Calculated properties

BaPt3 [R-3m]; PET-OMat-S (machine-learned potential); bulk modulus 72 GPa
LaPdGa5 [P4/mmm]; PET-OMAD-S (machine-learned potential); bulk modulus 79 GPa
Sr2AgHg [Amm2]; HSE06; bulk modulus 27 GPa
MgGeN2 [Cm]; PBEsol; bulk modulus 152 GPa
HfZrV2Si2 [I4mm]; PET-MAD-S 1.6 (machine-learned potential); bulk modulus 143 GPa
Cd2BeSSe2 [P3m1]; MACE-MPA-0 (machine-learned potential); bulk modulus 51 GPa
RbBC [P63/mmc]; PET-OMAD-S (machine-learned potential); bulk modulus 126 GPa
Cs3KAu2As2 [Pm]; PBEsol; bulk modulus 18 GPa
AlNbO4 [P2/c]; PBEsol; bulk modulus 211 GPa
MgIn2GeN4 [Pm]; PBEsol; bulk modulus 137 GPa
Zn3WN4 [I-42m]; PET-OMAD-S (machine-learned potential); bulk modulus 156 GPa
Nb4Cr [R-3m]; MACE-MPA-0 (machine-learned potential); bulk modulus 204 GPa
YPdMgGe2 [I-4m2]; MACE-MPA-0 (machine-learned potential); bulk modulus 89 GPa
Cd3HgS2Te2 [P3m1]; MACE-MPA-0 (machine-learned potential); bulk modulus 39 GPa
SrNi2Si2 [I4/mmm]; PBEsol; bulk modulus 90 GPa
Ga4AlPAs4 [R3m]; PET-OMat-S+D3(BJ) (machine-learned potential); bulk modulus 70 GPa
LaScNi2Sn2 [P-3m1]; MACE-MPA-0 (machine-learned potential); bulk modulus 84 GPa
ordered Zr2As0.5P0.5 [Imma]; MACE-MPA-0 (machine-learned potential); bulk modulus 158 GPa
AlNb2W3 [P4/mmm]; PET-MAD-S 1.6 (machine-learned potential); bulk modulus 187 GPa
HRhSe2 [Pmn21]; rVV10; bulk modulus 37 GPa
YLu3B4 [Cm]; PET-OMAD-S (machine-learned potential); bulk modulus 86 GPa
HfTi2Fe6Sn3 [Immm]; PBEsol; bulk modulus 203 GPa
cristobalite-like BPO4, at a pressure of 12 GPa; PET-OMAD-S (machine-learned potential); bulk modulus 101 GPa [lab value: BPO4 (I-4): bulk modulus = 56 GPa (powder, high-pressure X-ray diffraction)]
Ag3SeF2 [Immm]; PBEsol; bulk modulus 68 GPa